GaAl2As3 (space group P3m1) | DFT-PBEsol | shear modulus (Hill average) 40.56 GPa | Young's modulus (Hill average) 102.3 GPa | Poisson's ratio (Hill average) 0.261 | Vickers hardness (empirical estimate) 6.125 GPa | longitudinal speed of sound in a polycrystal 5.452 km/s
ordered Sn0.5Si0.5O2 (space group P-421m) | SevenNet-l3i5 (machine-learned potential) | shear modulus (Hill average) 121.8 GPa | Young's modulus (Hill average) 306.2 GPa | elastic constant C11 271.3 GPa | elastic constant C12 138.3 GPa | elastic constant C13 159.2 GPa | elastic constant C33 523.7 GPa
BiSb3SeTe5 (space group Cm) | SevenNet-0+D3(BJ) (machine-learned potential) | shear modulus (Hill average) 12.27 GPa | Young's modulus (Hill average) 33.58 GPa
lead selenite (space group P21/m) | PET-MAD-S 1.6 (machine-learned potential) | shear modulus (Hill average) 14.36 GPa | Young's modulus (Hill average) 38.96 GPa | Poisson's ratio (Hill average) 0.357 | longitudinal speed of sound in a polycrystal 3.045 km/s | transverse speed of sound in a polycrystal 1.437 km/s | elastic Debye temperature 191.2 K
AuOH (space group Fddd) | DFT-PBE | shear modulus (Hill average) 30.62 GPa | Young's modulus (Hill average) 83.65 GPa
Fe4Pd2PtNi (space group C2/m) | MACE-MPA-0 (machine-learned potential) | shear modulus (Hill average) 74.34 GPa | Young's modulus (Hill average) 195.3 GPa | Poisson's ratio (Hill average) 0.314 | longitudinal speed of sound in a polycrystal 5.070 km/s | transverse speed of sound in a polycrystal 2.641 km/s | elastic Debye temperature 370.1 K
HfNb2TiC4 (space group R3m) | PET-OMat-S (machine-learned potential) | shear modulus (Hill average) 168.6 GPa | Young's modulus (Hill average) 415.6 GPa | elastic constant C11 477.1 GPa | elastic constant C12 142.1 GPa | elastic constant C13 159.6 GPa | elastic constant C33 451.0 GPa
W2ReO9 (space group Cmmm) | DFT (LDA) | shear modulus (Hill average) 135.7 GPa | Young's modulus (Hill average) 348.2 GPa | Poisson's ratio (Hill average) 0.283 | longitudinal speed of sound in a polycrystal 7.875 km/s | transverse speed of sound in a polycrystal 4.332 km/s | elastic Debye temperature 605.9 K
In2Al2SbAs3 (space group Pm) | PET-OMat-S (machine-learned potential) | shear modulus (Hill average) 28.93 GPa | Young's modulus (Hill average) 73.33 GPa | Poisson's ratio (Hill average) 0.267 | Vickers hardness (empirical estimate) 4.369 GPa | longitudinal speed of sound in a polycrystal 4.418 km/s | transverse speed of sound in a polycrystal 2.490 km/s
Cd4Hg2SeTe5 (space group P3m1) | MACE-MPA-0 (machine-learned potential) | shear modulus (Hill average) 12.57 GPa | Young's modulus (Hill average) 33.63 GPa | elastic constant C11 55.97 GPa | elastic constant C12 26.15 GPa | elastic constant C13 21.55 GPa | elastic constant C33 60.81 GPa
gold (space group Fm-3m) | EAM (force field) | shear modulus (Hill average) 27.53 GPa | Young's modulus (Hill average) 78.29 GPa | elastic constant C11 186.5 GPa | elastic constant C12 157.5 GPa | elastic constant C44 42.21 GPa [experimental value: shear modulus = 29 GPa, Young's modulus = 77 GPa (298 K, commercially pure), C11 = 192.9 GPa (single crystal), C12 = 161 GPa, C44 = 42 GPa (fcc)]
ordered In0.5Ga0.5Sb (space group P3m1) | PBEsol+D3 (remark: doubtful) | shear modulus (Hill average) 23.51 GPa | Young's modulus (Hill average) 60.87 GPa | elastic constant C11 81.03 GPa | elastic constant C12 37.04 GPa | elastic constant C13 25.89 GPa | elastic constant C33 106.2 GPa
Li3Al2Bi2 (space group C2/m) | SevenNet-0 (machine-learned potential) | shear modulus (Hill average) 5.45 GPa | Young's modulus (Hill average) 14.66 GPa
HgBeS2 (space group P3m1) | PET-OMat-S (machine-learned potential) | shear modulus (Hill average) 28.93 GPa | Young's modulus (Hill average) 75.23 GPa | elastic constant C11 84.78 GPa | elastic constant C12 40.74 GPa | elastic constant C13 43.35 GPa | elastic constant C33 165.2 GPa
BaFe2SnO6 (space group P4/mmm) | PET-OMat-S (machine-learned potential) | shear modulus (Hill average) 51.90 GPa | Young's modulus (Hill average) 138.5 GPa | elastic constant C11 170.7 GPa | elastic constant C12 134.5 GPa | elastic constant C13 103.8 GPa | elastic constant C33 234.7 GPa
Cd5SSe2Te2 (space group Imm2) | Stillinger-Weber (force field) | shear modulus (Hill average) 26.14 GPa | Young's modulus (Hill average) 66.58 GPa | Poisson's ratio (Hill average) 0.273 | longitudinal speed of sound in a polycrystal 3.842 km/s | transverse speed of sound in a polycrystal 2.146 km/s | elastic Debye temperature 230.3 K
La3ScC (space group Pm-3m) | PET-MAD-S 1.6 (machine-learned potential) | shear modulus (Hill average) 19.61 GPa | Young's modulus (Hill average) 50.21 GPa | elastic constant C11 77.23 GPa | elastic constant C12 18.53 GPa | elastic constant C44 14.89 GPa | Poisson's ratio (Hill average) 0.280
NiTaNbMo3 (space group Cmm2) | PET-OMat-S (machine-learned potential) | shear modulus (Hill average) 68.07 GPa | Young's modulus (Hill average) 184.7 GPa | Poisson's ratio (Hill average) 0.356 | longitudinal speed of sound in a polycrystal 5.290 km/s | transverse speed of sound in a polycrystal 2.498 km/s | elastic Debye temperature 333.9 K
ordered ZnSe0.5Te0.5 (space group P-6m2) | MACE-MPA-0 (machine-learned potential) | shear modulus (Hill average) 8.58 GPa | Young's modulus (Hill average) 24.60 GPa | elastic constant C11 73.60 GPa | elastic constant C12 58.53 GPa | elastic constant C13 45.70 GPa | elastic constant C33 116.2 GPa
Cu2ZnHfO4 (space group P-3m1) | MACE-MPA-0 (machine-learned potential) | shear modulus (Hill average) 17.27 GPa | Young's modulus (Hill average) 49.78 GPa | elastic constant C11 181.9 GPa | elastic constant C12 89.93 GPa | elastic constant C13 119.9 GPa | elastic constant C33 295.6 GPa
Y2TaNbO8 (space group C2) | MACE-MPA-0 (machine-learned potential) | shear modulus (Hill average) 62.59 GPa | Young's modulus (Hill average) 163.6 GPa | Poisson's ratio (Hill average) 0.307 | longitudinal speed of sound in a polycrystal 5.978 km/s | transverse speed of sound in a polycrystal 3.155 km/s | elastic Debye temperature 449.4 K
Ti2WAl9 (space group P4/mmm) | EAM (force field) | shear modulus (Hill average) 26.32 GPa | Young's modulus (Hill average) 70.76 GPa | elastic constant C11 97.74 GPa | elastic constant C12 60.85 GPa | elastic constant C13 65.32 GPa | elastic constant C33 104.8 GPa
wurtzite Si0.5Ge0.5 (space group P63mc) | GFN1-xTB (tight binding) | shear modulus (Hill average) 38.04 GPa | Young's modulus (Hill average) 97.74 GPa | energy relative to the Cm structure 31.06 meV/atom
ordered PbS0.4Se0.6 (space group C2/m) | MACE-MPA-0 (machine-learned potential) | shear modulus (Hill average) 22.48 GPa | Young's modulus (Hill average) 57.94 GPa | Poisson's ratio (Hill average) 0.288 | longitudinal speed of sound in a polycrystal 3.145 km/s | transverse speed of sound in a polycrystal 1.715 km/s | elastic Debye temperature 185.3 K